Benchmark for Y7C2NI12 (P-1)

Volume: calculated: r²SCAN+rVV10 34.31 Å³/atom | lab: 34.07 Å³/atom (diffraction)